First-principles data

Calculations on SrPtO3 (Cmcm) with MACE-MPA-0 (machine-learned potential) yield a Voigt–Reuss–Hill shear modulus of 58.19 GPa, a Young's modulus E in the Hill approximation of 151.7 GPa, a Poisson's ratio from the Hill-averaged bulk and shear moduli of 0.303, a polycrystalline longitudinal sound velocity of 4.911 km s⁻¹, a shear sound speed (polycrystalline) of 2.609 km s⁻¹ and a Debye temperature derived from elastic moduli of 370.6 K.

With HSE06, we obtain for ordered Pb₄CdSe₀.₅S₂.₅Te₂ (Cm, No. 8) a mean bond length at the Se site for 6-fold coordination of 3.006 angstrom and a mean bond length at the S site for 6-fold coordination of 2.981 angstrom.

With PBEsol, we obtain for a neutral N interstitial (Nᵢ) in Mo₂Ir₃Rh₃ (P6̄m2, No. 187) (24-atom cell, from the pure elements) a formation energy E_f of 2.11 eV.

Calculations on Ru incorporated on the Si sublattice (Ru_Si) in pyrite-type SiN₂ (25% Ru) with TASK (remark: doubtful: the moment doesn't fit the electron count, so bands are partly filled on this k-mesh) yield a total spin magnetic moment of the cell of 1.886 μB and a max. atomic spin moment ms of 1.471 μB.

With BEEF-vdW, we obtain for a thin film exposing the (010) face of Ce₂Ru₂Al (about 10 Å thick, with Lu for the outermost Ce) (remark: doubtful: the cells may differ in a second way, such as a distortion that only some of them made, so their differences needn't come from the stated change) a workfunction of 3.25 eV.

With PBEsol, we obtain for Ti₃Cu₂O(001) surface (P4₁32, No. 213) (6.6 Å film) a workfunction of 3.91 eV.

With SevenNet-l3i5 (machine-learned potential), we obtain for Bi substituting for Se (site 7 of 7) in Mg3Zn4Se7 (R3m) (1 in 21) an energy of substitution of 3.01 eV.

Calculations on Cd incorporated on the Ti sublattice (Cd_Ti) in L12 titanium trialuminide (Pm3̄m, No. 221) (25% Cd) with r2SCAN yield an a of 4.012 angstrom, an avg. dopant–NN distance (12 neighbors) of 2.875 angstrom and a relative change in mean atomic volume of 4.274 %.

With PET-OMat-S (machine-learned potential), we obtain for Ca₃Sn (P6₃/m, No. 176) a Voigt–Reuss–Hill shear modulus of 15.15 GPa, a Young's modulus E in the Hill approximation of 36.93 GPa, a C11 of 31.75 GPa, a C12 of 8.92 GPa, a C13 of 18.06 GPa and a C33 of 59.30 GPa.

Calculations on Ir incorporated on the Pt sublattice (Ir_Pt) (site 2 of 3) in Fe₂Pt₅Ni₃ (P4/mmm, No. 123) (20% Ir) with r²SCAN+rVV10 yield a DOS within ~0.4 eV of EF of 0.895 states/eV per atom, a spin polarization near the Fermi level of -43.20 %, a total spin magnetic moment of the cell of 11.41 μB and a max. atomic spin moment ms of 3.291 μB.

Calculations on InGa₂P₂Sb (Imm2, No. 44) with PBEsol yield a Voigt–Reuss–Hill shear modulus of 33.83 GPa, a Young's modulus E in the Hill approximation of 86.46 GPa, a Poisson's ratio from the Hill-averaged bulk and shear moduli of 0.278, a HV (empirical estimate) of 5.109 GPa, a polycrystalline longitudinal sound velocity of 4.705 km s⁻¹ and a shear sound speed (polycrystalline) of 2.610 km s⁻¹.

Calculations on a (110) film of MgAuIn (about 9 Å thick, with Hg for the outermost Au) with vdW-DF3-opt1 yield a DOS within ~0.2 eV of EF of 0.461 states/eV per atom.

Calculations on a neutral vacant Nb site (Vac_Nb) in Cs₂NbCl₄I₂ (I4/mmm, No. 139) (36-atom cell, from the pure elements) with PET-MAD-S 1.6 (machine-learned potential) yield a formation energy E_f of 5.35 eV.

Calculations on Cs₂SnZn₂Te₄ (C2/m, No. 12) with HSE06 yield a minimum nearest-neighbour distance of 2.603 angstrom.

With optB88-vdW, we obtain for KInSe(001) surface (Cmcm, No. 63) (13.0 Å film) an ionization potential of 3.71 eV.

With r2SCAN, we obtain for Mg incorporated on the Ru sublattice (Mg_Ru) in orthorhombic ruthenium diboride (1 in 8) an energy of substitution of 2.54 eV.

With HSE06, we obtain for Li₂CaMgBr₆ (R3, No. 146) a formation energy per atom of -1.85 eV per atom.

With MACE-MPA-0 (machine-learned potential), we obtain for Li substituting for Cd in NaTlCdTe2 (C2/m) (1 in 6) an energy of substitution of -0.55 eV.

Calculations on neutral interstitial Ni (Niᵢ) in NiSn₂ (Fm3̄m, No. 225) (24-atom cell, Ni-rich) with r²SCAN+rVV10 yield a formation energy E_f of 1.32 eV.

With MS1, we obtain for Co incorporated on the Pt sublattice (Co_Pt) (6-fold site) in RbPt₂S₃ (R3̄m, No. 166) (1 in 8) (remark: doubtful: it includes the strain energy of another functional's geometry) an energy of substitution of 0.47 eV.

Calculations on the (110) surface of MgHfNiZn (F-43m) (11.1 Å film) with r2SCAN yield a surface formation energy of 1.61 J/m^2.

With PBEsol+DMFT, we obtain for a neutral vacant O site (Vac_O) (site 1 of 2) in Ca₃RuO₆ (R3̄, No. 148) (40-atom cell) a highest long-lived on-site d-electron moment in the paramagnetic (PM) phase of 2.275 μB and a maximum instantaneous local moment of a d shell of 2.612 μB.

With r²SCAN+D3(BJ)-ATM, we obtain for Si substituting for P in SrBPO5 (P31) (1 in 9) (remark: doubtful: the cell isn't fully relaxed) a total spin magnetic moment of the cell of 1 μB and a max. atomic spin moment ms of 0.164 μB.

With v2-sregTM, we obtain for K₄PdAs₂(112̄0) surface (R3̄m, No. 166) (8.3 Å film) a DOS within ~0.2 eV of EF of 0.851 states/eV per atom.

With r2SCAN, we obtain for V₂MnRu₃(101) surface (P4/mmm, No. 123) (8.5 Å film) (remark: not the ground state) a surface formation energy of 2.84 J/m^2.

Calculations on YScTe₃ (P2₁/m, No. 11) with PBEsol yield a Debye temperature derived from elastic moduli of 185.8 K.

With vdW-DF-cx, we obtain for the (001) surface of Pt8PdCu2 (C2/m) (11.8 Å film) a workfunction of 5.19 eV.

Calculations on a neutral vacant Ga site (Vac_Ga) in ordered NaGaS₀.₅Se₁.₅ (C2, No. 5) (48-atom cell, from the pure elements) with PBEsol yield a formation energy E_f of 3.50 eV.

With EAM (force field), we obtain for PdPt₂Al (P4/mmm, No. 123) a bulk modulus K of 229 GPa.

With HSE06, we obtain for the (010) surface of NiAgIn2 (Imm2) (8.6 Å film) (remark: doubtful: it includes the strain energy of another functional's geometry) a surface formation energy of 0.89 J/m^2.

With PBEsol, we obtain for Zr incorporated on the Sr sublattice (Zr_Sr) in SrSb₂ (P2₁/m, No. 11) (1 in 8) an a of 4.739 angstrom, a unit-cell parameter b of 4.292 angstrom, a c-axis lattice parameter of 8.948 angstrom, an avg. dopant–NN distance (10 neighbors) of 3.229 angstrom and a relative change in mean atomic volume of -3.691 %.

With GW (G₀W₀@r²SCAN), we obtain for zinc aluminum selenide (ZnAl₂Se₄) (P4̄2m, No. 111) a theoretical widest DOS gap near the Fermi level EF of 3.503 eV and a theoretical energy separation between the highest filled and lowest empty states of 3.503 eV. As measured, ZnAl2Se4 (I-4) has a band gap of 3.52 eV (13 K, optical energy gap).